First-principles data

Si7C (I-42m) was studied in HSE06 hybrid DFT, where its calculated widest gap near the Fermi level equals 1.017 eV and its calculated gap between filled and empty levels equals 1.017 eV.
Within HSE06 hybrid DFT, a sodium atom occupying a lithium lattice site (site 1 of 2) in wurtz-kesterite ZnLi2GeSe4 (substituted fraction x = 1/8) is found to have a calculated widest gap near the Fermi level of 2.943 eV and a calculated gap between filled and empty levels of 2.943 eV. In experiments on undoped ZnLi2GeSe4 (Pc), the band gap is 2.5 eV (powder, diffuse reflectance).
Within HSE06+D3(BJ), neutral interstitial sulfur in ReMo2NbS8 (Imm2) (simulation box of 24 atoms) (remark: doubtful: the cells may differ in a second way, such as a distortion that only some of them made, so their differences needn't come from the stated change) is found to have a calculated widest gap near the Fermi level of 0.630 eV and a calculated gap between filled and empty levels of 0.630 eV.
Na4LiI5 (Immm) was studied in DD-r2SCANH, where its calculated widest gap near the Fermi level equals 6.174 eV and its calculated gap between filled and empty levels equals 6.174 eV.
Cu2B2S3Se (C2) was studied in GGA-PBEsol, where its calculated widest gap near the Fermi level equals 1.450 eV and its calculated gap between filled and empty levels equals 1.450 eV.
Within DFT-LDA, a tungsten atom occupying a niobium lattice site in Nb3Sb2Te5 (I-43m) (substituted fraction x = 1/12) is found to have a calculated widest gap near the Fermi level of 0.734 eV and a calculated gap between filled and empty levels of 0.000 eV.
A neutral germanium-site vacancy in Sr3Li4Ge2N6 (C2/m) (simulation box of 45 atoms) was studied in HSE06 hybrid DFT, where its calculated widest gap near the Fermi level equals 1.166 eV, its calculated gap between filled and empty levels equals 0.000 eV, its net spin moment of the cell equals 4 μB and its largest spin moment on one atom equals 0.744 μB.
Within HSE06 hybrid DFT, TaBi2NaO6 (R3) is found to have a calculated widest gap near the Fermi level of 4.311 eV and a calculated gap between filled and empty levels of 4.311 eV.
A tellurium atom occupying a selenium lattice site (site 4 of 4) in RuMo2Se4 (P-1) (substituted fraction x = 1/16) was studied in GGA-PBEsol, where its calculated widest gap near the Fermi level equals 0.350 eV and its calculated gap between filled and empty levels equals 0.350 eV. When undoped RuMo2Se4 (Chevrel phase, R-3) is measured, the band gap is 1.3 eV.
Within MS1, a tellurium atom occupying a selenium lattice site in Bi2O2Se (I4/mmm) (doped with 20% tellurium) is found to have a calculated widest gap near the Fermi level of 0.469 eV and a calculated gap between filled and empty levels of 0.469 eV.
Within WC, Zn2TlRbSb2 (P-3m1) is found to have a calculated widest gap near the Fermi level of 0.547 eV and a calculated gap between filled and empty levels of 0.547 eV.
Within HISS, Ge2As2Te5 (P-3m1) is found to have a calculated widest gap near the Fermi level of 0.587 eV and a calculated gap between filled and empty levels of 0.587 eV.
A neutral sulfur-site vacancy (6-fold site) in CuThKS3 (Cmcm) (simulation box of 36 atoms) was studied in vdW-DF2, where its calculated widest gap near the Fermi level equals 1.107 eV and its calculated gap between filled and empty levels equals 0.534 eV. In experiments on undoped CuThKS3 (Cmcm), the band gap is 2.95 eV (optical measurement).
Ra substituting for Cs in Cs2KMoF6 (Fm-3m) (1 in 6) was studied in HSE06 hybrid DFT (remark: doubtful: the cell's symmetry or starting geometry may have kept it from a lower structure), where its calculated widest gap near the Fermi level equals 2.498 eV and its calculated gap between filled and empty levels equals 0.000 eV.
Within GW (G₀W₀@r2SCAN), ZnHgSeTe (P-4m2) is found to have a calculated widest gap near the Fermi level of 0.548 eV and a calculated gap between filled and empty levels of 0.548 eV.
Within HSE06 hybrid DFT, a silicon atom occupying a germanium lattice site in Bi2Ge3O9 (P6_3/m) (substituted fraction x = 1/6) is found to have a calculated widest gap near the Fermi level of 4.614 eV and a calculated gap between filled and empty levels of 4.614 eV.
A bismuth atom occupying a germanium lattice site (next to 3 Se and 3 Te) in Sn2Ge2SeTe3 (R3m) (substituted fraction x = 1/8) was studied in rev-vdW-DF2, where its calculated widest gap near the Fermi level equals 0.273 eV and its calculated gap between filled and empty levels equals 0.000 eV.
A gold atom occupying a gallium lattice site in chalcopyrite GaCuS2 (doped with 25% gold) was studied in HSE06 hybrid DFT, where its calculated widest gap near the Fermi level equals 1.474 eV and its calculated gap between filled and empty levels equals 0.000 eV. As measured, undoped GaCuS2 (chalcopyrite, I-42d) has a band gap of 2.43 eV.
Within r2SCAN+D4, neutral hydrogen in an interstitial position in Al2InN3 (Imm2) (simulation box of 54 atoms) is found to have a calculated widest gap near the Fermi level of 2.125 eV and a calculated gap between filled and empty levels of 0.000 eV.
Within mTASK, a tellurium atom occupying a germanium lattice site in thortveitite-type In2Ge2O7 (substituted fraction x = 1/6) is found to have a calculated widest gap near the Fermi level of 2.609 eV and a calculated gap between filled and empty levels of 2.609 eV. In experiments on undoped In2Ge2O7 (C2/m), the band gap is 4.43 eV.
Within HSE06 hybrid DFT, a lithium atom occupying a silicon lattice site in Ba3SiO5 (I4/mcm) (substituted fraction x = 1/4) (remark: doubtful: the moment doesn't fit the electron count, so bands are partly filled on this k-mesh) is found to have a calculated widest gap near the Fermi level of 2.975 eV, a calculated gap between filled and empty levels of 0.000 eV, a net spin moment of the cell of 2 μB and a largest spin moment on one atom of 0.422 μB.
A tellurium atom occupying a sulfur lattice site (site 1 of 5) in Cu2Ba3Cs2Sb2S10 (P-1) (substituted fraction x = 1/20) was studied in optB86b-vdW, where its calculated widest gap near the Fermi level equals 1.403 eV and its calculated gap between filled and empty levels equals 1.403 eV.
Within TM, InGaAl3Sb5 (Imm2) is found to have a calculated widest gap near the Fermi level of 0.782 eV and a calculated gap between filled and empty levels of 0.782 eV.
A neutral selenium-site vacancy (next to 2 Mg, 3 Na and 1 Zr) in ZrMgNa2Se4 (P2/m) (simulation box of 32 atoms) was studied in HSE06 hybrid DFT, where its calculated widest gap near the Fermi level equals 1.777 eV, its calculated gap between filled and empty levels equals 0.383 eV, its net spin moment of the cell equals 0.000 μB and its largest spin moment on one atom equals 0.007 μB.